Be4OF6 (space group P2_1, No. 4) was studied in r²SCAN, where its magnetization M equals 0.00 μ_B/atom. ThTiO4 (space group P2/c, No. 13) was studied in r²SCAN, where its magnetization M equals 0.00 μ_B/atom. Within r²SCAN, ScRh3B (space group Pm, No. 6) is found to have a volume of 14.3 Å^3/atom. In experiments on ScRh3B (Pm-3m), the volume is 13.56 Å³/atom (diffraction). Within r²SCAN+U, Ba2FeOsO6 (space group C2/m, No. 12) is found to have a maximum on-site magnetic moment of 3.81 μ_B and a magnetization of 0.00 T. Within r²SCAN, Fe3Rh (space group Fm-3m, No. 225) is found to have a maximum on-site magnetic moment of 3.12 μ_B, a magnetization of 2.22 T, an unsigned degree of spin polarisation at EF of 36 % and a magnetic energy difference ΔE = E_other − EFM (lowest-energy other order) of 173 meV per magnetic atom. Experiment gives Fe0.75Rh0.25 (alloy) a saturation moment per atom of 2.39 μB (0 K). Within r²SCAN, SrO (space group P3m1) is found to have a magnetization M of 0.00 μ_B/atom. Within r²SCAN+rVV10, KAuSe2 (space group P4/mbm) is found to have a rigidity modulus of 14 GPa and a tensile modulus of 36 GPa. NbMnSi (space group P-62m, No. 189) (double counting: fixed, kelvin: 600) was studied in PBEsol+DMFT at 600 K with a fixed double counting, paramagnetic, where its DMFT gap in the paramagnetic phase equals 0.0 eV, its m*/m_band (DMFT) equals 3.1, its Sommerfeld coefficient γ per formula unit from DMFT equals 25.4 mJ/(mol K²), its maximum persistent local magnetic moment along one axis in the paramagnetic state (DMFT) equals 1.6 μ_B and its largest unscreened (instantaneous) local moment along one axis within DMFT equals 2.46 μ_B.